Calculated properties

Ti3AlB (Pm-3m), -3.6% uniaxial strain along [110], other dimensions held | WC | N(E) within ~0.2 eV of E$_{F}$ 0.596 states/eV per atom
CrWB4 (P-6m2) | PET-OMat-S (machine-learned potential) | enthalpy of formation -0.36 eV per atom
diamond (C) | CHGNet 0.3.0 (machine-learned potential) | mean atomic volume 5.7 Å³/atom [experimental value: volume = 5.67 Å³/atom (323 K, diffraction)]
NiCrO4 (Cmcm), +0.5% uniaxial strain along [100] | DFT (r2SCAN) | a-axis length 5.497 angstrom | unit-cell parameter b 8.144 angstrom | lattice parameter c 6.093 angstrom | theoretical density 4.253 g/cm^3 | ⟨d$_{NN}$⟩ 1.713 angstrom | distance from nickel to the closest atom in its first coordination shell 1.974 angstrom [experimental value: NiCrO4 (Cmcm): a = 5.484, b = 8.22, c = 6.127 Å (diffraction, on the paper's own axes)]